First-principles data

At the PET-MAD-S 1.6 (machine-learned potential) level, ZnGeN2 (R3m) (-1.6% biaxial strain in the (0001) plane) shows an atomic volume of 11 Å³ per atom. Experiment gives unstrained ZnGeN2 (Pna21) a volume of 11.40 Å³/atom (diffraction).